DFT results

[DFT (r2SCAN)] MnFe5N2 (C2): site magnetic moment (max.) = 3.08 μB, μ_0M_s = 1.31 T, magnitude of the spin polarization at the Fermi level = 45 %, min(E_non-FM) − E_FM = -18 meV per magnetic atom
[r2SCAN+rVV10] RbMoNS2 (Cmcm): formation energy per atom = -0.79 eV/atom
[r2SCAN+rVV10] TlSbSe2 (P2_1/c): shear modulus = 7.1 GPa, Young's modulus E = 18.9 GPa
[r2SCAN+D4] HSQ (R-3): volume per atom = 12.2 Å3/atom [measured: volume = 12.80 Å³/atom (29 K, diffraction)]
[DFT (r2SCAN)] RbTiF4 (Cmcm): net spin moment = 0.00 Bohr magnetons per atom
[DFT (PBE)] Dy2AlGe2 (P4/mbm) (remark: 4f moments left out): net spin moment = 0.00 Bohr magnetons per atom
[r2SCAN+rVV10] KAgSe (P-6m2): formation energy per atom = -0.79 eV/atom
[DFT (r2SCAN)] Y2Mn6O9 (C2/m): calculated direct gap E_g^dir = 1.83 eV
[DFT (r2SCAN)] MnRhIr (I4mm): net spin moment = 0.00 Bohr magnetons per atom
[DFT (r2SCAN)] Ca2CN (C2/m): net spin moment = 0.00 Bohr magnetons per atom
[DFT (r2SCAN)] K4PdSn4 (F-43m): formation energy per atom = -0.19 eV/atom
[DFT (r2SCAN)] TlMnSe2 (R-3m): volume per atom = 23.9 Å3/atom
[DFT (r2SCAN)] BaMnCr2O8 (C2/m): volume per atom = 15.1 Å3/atom
[DFT (r2SCAN)] ZrBeGa (P6_3/mmc): volume per atom = 15.3 Å3/atom
[r2SCAN+rVV10] L21 Co2VAl: net spin moment = 0.50 Bohr magnetons per atom [measured: saturation moment per atom = 0.412 μB (L2_1/B2, partial B2 disorder)]
[DFT (PBE)] B2 AuZn (Pm-3m): volume per atom = 16.2 Å3/atom [measured: volume = 15.48 Å³/atom (diffraction)]